We ran DFT (PBE) on titanium-site vanadium in geikielite (TiMgO3) (space group R-3, #148) (1 in 8) and found that its lattice constant a is 5.084 Å, its lattice constant c is 14.00 Å, its mean distance from the doped site to its 3 nearest neighbours is 1.853 Å and its change in volume per atom is -0.363 %.
We ran r2SCAN meta-GGA on silicon-site boron (site 1 of 2) in SnSi4Ge5 (space group I-4m2, #119) (1 in 12) and found that its lattice constant a is 3.942 Å, its lattice constant c is 28.37 Å, its mean distance from the doped site to its 4 nearest neighbours is 2.143 Å and its change in volume per atom is -2.699 %.
We ran DFT (PBE) on V substituting for Ta in TaCo2Ag (space group P4/mmm) (12.5% V) and found that its lattice constant a is 4.006 Å, its lattice constant c is 3.378 Å, its mean distance from the doped site to its 12 nearest neighbours is 2.654 Å and its change in volume per atom is -0.843 %.
We ran DFT (PBE) on the Li-Mg-Ga compound LiMg2Ga (space group Fm-3m, #225) (remark: doubtful) and found that its lattice constant a is 6.693 Å. In the lab, LiMg2Ga (Fm-3m) shows a = 6.569 Å (diffraction).